Computed values

formula	symmetry	case	measured	method	remark	result
3C-gallium(III) phosphide(1 1 0) surface	-	5.8 Å thick film	ionisation energy 5.95 eV ((110) face)	PBE	-	VBM depth below vacuum 5.41 eV
GaAlO<sub>3</sub>	R32	Ce-on-Al substitution, 1 out of 8	-	r²SCAN	-	substitution energy E<sub>sub</sub> 1.79 eV
rutile GeO2	P42/mnm	neutral Ge vacancy, 24-atom cell, O-rich	-	PBE	-	formation energy 6.10 eV
TaVO<sub>5</sub>	P2<sub>1</sub>/m	two-dimensional structure, thickness 1 layer	-	HSE06	-	computed bandgap energy 3.42 eV
ScTaRu<sub>2</sub>Si<sub>2</sub>(1 0 0) surface	Pmn2<sub>1</sub>	6.0 Å thick film	-	r²SCAN+rVV10	doubtful: it includes the strain energy of another functional's geometry	surface energy γ 2.75 J/m²
Cd<sub>3</sub>Br<sub>4</sub>Cl<sub>2</sub>	P-1	two-dimensional structure, thickness 1 layer	-	rev-vdW-DF2	-	energy of cleavage 0.19 J/m²
Hf<sub>5</sub>NbC<sub>6</sub>	P-3m1	neutral missing C atom (site 1 of 3), 48-atom supercell, referenced to the pure elements	-	PET-MAD-S 1.6 (machine-learned potential)	-	formation energy 1.58 eV
LuScGa2O6	P-3m1	-	-	MACE-MPA-0 (machine-learned potential)	-	compression modulus 168 GPa